Computed values

With rigid-ion Morse (force field), we obtain for Ni3MnO4 [P2/m, no. 10] (+2% (001) biaxial strain) a V/N of 9.9 Å3/atom. Calculations on ordered NaTa0.5Nb0.5O3 [Fm-3m, no. 225] (at a pressure of 12 GPa) with PET-OMat-S (machine-learned potential) yield a V/N of 12.0 Å3/atom. As measured, WO3 (P4/nmm) has a volume of 13.83 Å³/atom (diffraction). Calculations on WO3 [P4/nmm] with DFT-PBE yield a V/N of 14.3 Å3/atom. With PET-OMat-S+D3(BJ) (machine-learned potential), we obtain for cubic rubidium manganese fluoride (-3% (001) biaxial strain) a V/N of 15.1 Å3/atom. Measurements on unstrained SiC (P3m1) find a volume of 10.33 Å³/atom (diffraction). Calculations on 21R-silicon carbide (+4.5% [1-100] uniaxial strain) with DFT-PBEsol yield a V/N of 10.7 Å3/atom. Calculations on SnCaF4 [P21, no. 4] with DFT-PBE yield a V/N of 18.0 Å3/atom. With MACE-MPA-0 (machine-learned potential), we obtain for Al2AsSb [P-4m2] (+2% biaxial strain in the (001) plane) a V/N of 26.8 Å3/atom. Calculations on HfVTi2O8 [Cmm2] with DFT-PBE yield a V/N of 11.1 Å3/atom. Calculations on Cu3Ru5 [Im-3m, no. 229] (at a pressure of 8 GPa) with SevenNet-0 (machine-learned potential) yield a V/N of 12.8 Å3/atom. Calculations on ZrAl2SrO6 [P4/mmm, no. 123] (at a pressure of 6 GPa) with DFT-r2SCAN yield a V/N of 9.7 Å3/atom. Calculations on ScInNa2O4 [P-3m1, no. 164] with DFT-PBEsol yield a V/N of 14.7 Å3/atom. Calculations on WMo [Cmmm] with DFT (LDA) yield a V/N of 15.2 Å3/atom.